First-principles data

rock-salt PbTe (Fm-3m) by PBEsol (remark: without LO-TO splitting) → ω_max(Γ) 43 cm^-1; vs lab value: highest zone-centre phonon 31.7 cm⁻¹ (a transverse optical mode, at 300 K)
BiCuLi2 (Fm-3m) by LDA (remark: without LO-TO splitting) → ω_max(Γ) 341 cm^-1
BP (P-6m2), +2% biaxial strain in the (0001) plane by LDA (remark: without LO-TO splitting) → ω_max(Γ) 921 cm^-1; vs lab value: unstrained BP (zinc blende, F-43m): highest zone-centre phonon 794 cm⁻¹ (300 K, Raman scattering)
AgCrS2 (silver chromium disulfide) (R3m), +2% equibiaxial strain in (0001) by r2SCAN (remark: without LO-TO splitting) → ω_max(Γ) 376 cm^-1
BaSnSO6 (F-43m) by MACE-MPA-0 (machine-learned potential) (remark: without LO-TO splitting) → ω_max(Γ) 627 cm^-1
CdMnTe2 (R3m) by PBE (remark: not the ground state; without LO-TO splitting) → ω_max(Γ) 177 cm^-1
tetrataenite (FeNi) by PBEsol (remark: without LO-TO splitting) → ω_max(Γ) 300 cm^-1
ZnHg2Se3 (I-4m2) by PBE (remark: without LO-TO splitting) → ω_max(Γ) 185 cm^-1
TaNbP2 (Imm2), +3% biaxial strain in the (100) plane, other dimensions held by PET-OMat-S+D3(BJ) (machine-learned potential) (remark: without LO-TO splitting) → ω_max(Γ) 369 cm^-1
MoHf (Pm-3m), cell parameters taken from TiMo by PBEsol (remark: without LO-TO splitting) → ω_max(Γ) 226 cm^-1
Nb2Se5 (I4/mmm) by SevenNet-0 (machine-learned potential) (remark: without LO-TO splitting) → ω_max(Γ) 311 cm^-1
CdVO2Se (P4/mmm) by PET-OMat-S (machine-learned potential) (remark: without LO-TO splitting) → ω_max(Γ) 469 cm^-1
ZrSiS (zirconium silicon sulfide) (P4/nmm), +1.6% biaxial strain parallel to (110), zero out-of-plane strain by PET-MAD-S 1.6 (machine-learned potential) (remark: without LO-TO splitting) → ω_max(Γ) 325 cm^-1; vs lab value: unstrained ZrSiS (tetragonal PbFCl-type, P4/nmm): highest zone-centre phonon 347 cm⁻¹ (single crystal, 300 K, Raman spectroscopy)
TiNi2Au (Fm-3m) by MACE-MPA-0 (machine-learned potential) (remark: without LO-TO splitting) → ω_max(Γ) 191 cm^-1
hcp Li (P63/mmc), +3.6% biaxial strain in the (11-20) plane by optB88-vdW (remark: without LO-TO splitting) → ω_max(Γ) 287 cm^-1
portlandite (CaH2O2), +0.75% equibiaxial strain in (0001) by PBE+D3(BJ) (remark: without LO-TO splitting) → ω_max(Γ) 3718 cm^-1; vs lab value: unstrained CaH2O2 (P-3m1): highest zone-centre phonon 3620 cm⁻¹ (Raman spectroscopy)
TaZrCaKO6 (F-43m) by SevenNet-l3i5 (machine-learned potential) (remark: without LO-TO splitting) → ω_max(Γ) 879 cm^-1
Zn2Cd2S3Se (P3m1), -3% equibiaxial strain in (0001) by Stillinger-Weber (force field) (remark: without LO-TO splitting) → ω_max(Γ) 461 cm^-1
NiAs-type nickel(II) sulfide by r2SCAN (remark: without LO-TO splitting) → ω_max(Γ) 295 cm^-1; vs lab value: NiS (R3m): highest zone-centre phonon 370 cm⁻¹ (Raman)
In4TeSeS2 (P3m1) by PBE+D3 (remark: without LO-TO splitting) → ω_max(Γ) 253 cm^-1
LiPb2ReO6 (Fm-3m) by SevenNet-l3i5 (machine-learned potential) (remark: without LO-TO splitting) → ω_max(Γ) 765 cm^-1
Pt2Ga (P-62m) by LDA (remark: without LO-TO splitting) → ω_max(Γ) 220 cm^-1
Mn3GaN (Pm-3m) by r2SCAN (remark: doubtful; without LO-TO splitting) → ω_max(Γ) 617 cm^-1
wurtzite ZnTe (P63mc) by LDA (remark: without LO-TO splitting) → ω_max(Γ) 192 cm^-1; vs lab value: ZnTe (zinc blende, F-43m): highest zone-centre phonon 177 cm⁻¹ (single crystal, 300 K, off-resonance Raman)
SnSi11 (Cm) by PET-OMAD-S (machine-learned potential) (remark: without LO-TO splitting) → ω_max(Γ) 495 cm^-1
Al4SbPAs2 (Pm), ε = +1.5% along [001], all other strain components zero by PET-MAD-S 1.6 (machine-learned potential) (remark: without LO-TO splitting) → ω_max(Γ) 386 cm^-1
Sc4GaN5 (R-3m) by PET-MAD-S 1.6 (machine-learned potential) (remark: without LO-TO splitting) → ω_max(Γ) 694 cm^-1
NaI (Fm-3m), +2.4% biaxial strain in the (110) plane, other dimensions held by PBEsol (remark: without LO-TO splitting) → ω_max(Γ) 109 cm^-1; vs lab value: NaI (Fm-3m): highest zone-centre phonon 115 cm⁻¹ (film, far-infrared transmission)
NbTaAs2 (Imm2) by PBEsol (remark: without LO-TO splitting) → ω_max(Γ) 274 cm^-1
BiKO2 (P4mm) by SevenNet-l3i5+D3(BJ) (machine-learned potential) (remark: doubtful: it relaxed to a cell whose proportions differ from the given one's by over 8%; without LO-TO splitting) → ω_max(Γ) 327 cm^-1
MgCdCa2O4 (P3m1) by PET-OMat-S (machine-learned potential) (remark: without LO-TO splitting) → ω_max(Γ) 614 cm^-1
AlSb (aluminum antimonide) (F-43m) by PBE (remark: without LO-TO splitting) → ω_max(Γ) 305 cm^-1; vs lab value: highest zone-centre phonon 319 cm⁻¹ (infrared reststrahlen reflectivity)